Q: What does B3LYP give for BST50 in Amm2?
A: The calculated smallest direct gap is 3.787 eV.
In the lab, BaSrTi2O6 (alloy, Pm-3m) shows a smallest direct gap of 3.96 eV (film, optical transmittance).

Q: What does r2SCAN give for zinc-blende SiGe in F-43m (+1.8% shear strain between [110] and [001])?
A: The mean distance to the nearest neighbour is 2.391 Å, the shortest distance from Ge to its first shell of neighbours is 2.391 Å and the longest distance from Ge to its first shell of neighbours is 2.412 Å.

Task: estimate the PET-OMat-S (machine-learned potential) result for WN in P63mc (+2.4% biaxial strain in the (10-10) plane).
Answer: energy relative to the unstrained cell 23.17 meV/atom and mean in-plane stress, positive in tension 12.94 GPa

Q: What does HSE06 give for TaLaBa2O6 in C2/m?
A: The calculated band gap is 5.10 eV.

Q: What does PBEsol give for a sheet of Mo2SSe3 (+3.2% uniaxial strain along a shortest lattice vector)?
A: The lattice constant a is 3.339 Å, the lattice constant b is 5.558 Å, the mean distance to the nearest neighbour is 2.450 Å, the height between the outermost atoms is 3.353 Å, the shortest distance from Mo to its first shell of neighbours is 2.380 Å and the longest distance from Mo to its first shell of neighbours is 2.535 Å.

Q: What does PBE give for GaAlIn4N6 in Cm?
A: The mean electron mass is 0.06 electron masses.

Task: estimate the Stillinger-Weber (force field) result for wurtzite zinc selenide in P63mc (under biaxial strain of -1% in the (0001) plane).
Answer: volume 22.5 Å³ per atom
Experimentally, unstrained ZnSe (P63mc) has a volume of 22.39 Å³/atom (diffraction).

Task: estimate the PBE result for CdZnS2 in P3m1.
Answer: shear modulus (Hill average) 22.52 GPa, Young's modulus (Hill average) 59.98 GPa, elastic constant C11 87.14 GPa, elastic constant C12 44.84 GPa and elastic constant C13 39.14 GPa

Task: estimate the PBE+D3+SOC result for Tl2SbBi in P4/mmm (pressurized to 6 GPa).
Answer: calculated band gap 0.00 eV

Task: estimate the PBE result for FeMnLi2O4 in I-4m2 (remark: doubtful).
Answer: density of states within about 0.2 eV of the Fermi level 0.456 states/eV per atom

Task: estimate the r2SCAN result for Al2Ta in Cmmm.
Answer: density 8.174 g/cm³, mean distance to the nearest neighbour 2.719 Å, lattice constant a 3.912 Å, lattice constant b 12.30 Å, lattice constant c 3.968 Å and mean distance from the Ta site to its 10 nearest neighbours 2.791 Å

Q: What does rev-vdW-DF2 give for Mo4SSe7 in P3m1 (remark: doubtful)?
A: The mean electron mass is 0.64 electron masses.

Q: What does PBE+U give for Na2Mn5Si4O14 in P1?
A: The volume is 12.8 Å³ per atom.

Q: What does r2SCAN give for BiHfBaNaO6 in F-43m (-2.25% strain applied along the [110] axis) (remark: doubtful)?
A: The mean electron mass is 0.36 electron masses.

Q: What does PBE+D3(BJ) give for VSnS4 in C2/m (+2.4% uniaxial strain along [001])?
A: The volume is 19.6 Å³ per atom.

Q: What does PBE+D3(BJ) give for wurtzite GaAs in P63mc (-1.2% biaxial strain in the (0001) plane)?
A: The lowest optical phonon at the zone centre (negative if imaginary) is 51.55 cm⁻¹.